Calculated properties

YbCsCl<sub>3</sub> (space group Pm-3m, No. 221)
functional: r2SCAN+rVV10
mean atomic volume: 31 Å³ per atom

TcBi<sub>2</sub>O<sub>5</sub> (space group C2/c, No. 15)
functional: r²SCAN
mean atomic volume: 14 Å³ per atom

Co<sub>3</sub>Si<sub>4</sub>O<sub>12</sub> (space group C2, No. 5)
functional: r2SCAN+U
mean atomic volume: 11 Å³ per atom

SbBO<sub>3</sub> (space group R3c, No. 161)
functional: r²SCAN
mean atomic volume: 14 Å³ per atom

Dy2Ir2In (space group P4/mbm)
functional: GGA-PBE
mean atomic volume: 22 Å³ per atom

YIrI (space group P-3m1)
functional: r2SCAN+rVV10
mean atomic volume: 29 Å³ per atom

Ti<sub>2</sub>Cu<sub>2</sub>O<sub>5</sub> (space group C2/m, No. 12)
functional: HSE
mean atomic volume: 12 Å³ per atom

Fe<sub>2</sub>La<sub>2</sub>BaO<sub>7</sub> (space group I4/mmm, No. 139)
functional: r2SCAN+rVV10
mean atomic volume: 13 Å³ per atom

kesterite SnNiCu<sub>2</sub>S<sub>4</sub>
functional: GGA-PBE
mean atomic volume: 19 Å³ per atom

BePb<sub>2</sub>F<sub>6</sub> (space group C2/c, No. 15)
functional: HSE
mean atomic volume: 15 Å³ per atom

Lu<sub>2</sub>CSb (space group P6<sub>3</sub>/mmc, No. 194)
functional: r²SCAN
mean atomic volume: 20 Å³ per atom

LaRu3Ge2 (space group P6/mmm)
functional: r²SCAN
mean atomic volume: 18 Å³ per atom

SnCdRaTe<sub>4</sub> (space group I-4, No. 82)
functional: r2SCAN+rVV10
mean atomic volume: 40 Å³ per atom

Mn<sub>2</sub>CuO<sub>4</sub> (space group P2/m, No. 10)
functional: r2SCAN+rVV10
mean atomic volume: 12 Å³ per atom
experimental value: Mn2CuO4 (Fd-3m): volume 10.25 Å³/atom (diffraction)

TaMoTcTe6 (space group P1)
functional: r2SCAN+rVV10
mean atomic volume: 26 Å³ per atom

Li2Mn2Tl13O3 (space group C2/m)
functional: r²SCAN
mean atomic volume: 23 Å³ per atom

AlFeNaH<sub>6</sub> (space group F-43m, No. 216)
functional: GGA-PBE
mean atomic volume: 7 Å³ per atom

double perovskite MnCoLa<sub>2</sub>O<sub>6</sub> (space group P2<sub>1</sub>/c, No. 14)
functional: HSE
mean atomic volume: 12 Å³ per atom

Al<sub>2</sub>CaO<sub>4</sub> (space group P-1, No. 2)
functional: r²SCAN
mean atomic volume: 11 Å³ per atom
experimental value: Al2CaO4 (P21/c): volume 12.73 Å³/atom (diffraction)

MnVF7 (space group C2/m)
functional: r2SCAN+U
mean atomic volume: 14 Å³ per atom

Pb<sub>2</sub>Rb (space group Imma, No. 74)
functional: r²SCAN
mean atomic volume: 38 Å³ per atom

WC-type CrC (space group P-6m2, No. 187)
functional: GGA-PBE
mean atomic volume: 8 Å³ per atom

BeCO<sub>3</sub> (space group Ama2, No. 40)
functional: GGA-PBE
mean atomic volume: 11 Å³ per atom

Tl<sub>2</sub>GeTeO<sub>6</sub> (space group P-31c, No. 163), nonmagnetic calculation
functional: r2SCAN+rVV10
mean atomic volume: 16 Å³ per atom